First-principles data

With r2SCAN+rVV10, we obtain for the (001) surface of BaCa2Ru2O7 (Cmc21) a surface energy γ of 1.4 J/m². Calculations on HoWO4Br (P-1) with r²SCAN yield an E_form of -2.8 eV per atom. Calculations on Cs3LaIrO6 (R-3c) with PBEsol yield a bulk modulus B of 45 GPa. With r2SCAN+rVV10, we obtain for rhombohedral CsN4ReTi (#166) an E_form of -0.8 eV per atom. Calculations on monoclinic Ba2CsO6Tc (#14) with r²SCAN yield a V/N of 17 Å^3/atom. With r2SCAN+U, we obtain for triclinic CuO6V2 (#2) (remark: the magnetic order is undecided) a maximum local moment m_max of 0.71 μB, a magnetic polarization J of 0.11 T and an energy gain of the FM state over the most stable alternative spin configuration of 0.0 meV per magnetic atom. When it is measured, the ordered moment is 0.72 μB (triclinic, for Cu, 0 K, powder neutron diffraction with NMR extrapolation). With r2SCAN+rVV10, we obtain for the (0001) facet of trigonal CHf2O2 (#164) a surface energy γ of 0.8 J/m². Calculations on cubic Cu2GaSc3 (#227) with r²SCAN yield an E_form of -0.4 eV per atom. Calculations on Ti3Mo2GeC4 (P63/mmc) with r²SCAN yield a magnetic moment per atom of 0.0 μB per atom. Calculations on monoclinic AsSbSnZn (#9) with r2SCAN+rVV10 yield a bulk modulus B of 57 GPa. Calculations on LaRh2Al3 (P6/mmm) with r²SCAN (remark: the magnetic order is undecided) yield a magnetic moment per atom of 0.1 μB per atom. Calculations on Bi2NiO6 (P-31m) with r2SCAN+U yield a V/N of 13 Å^3/atom.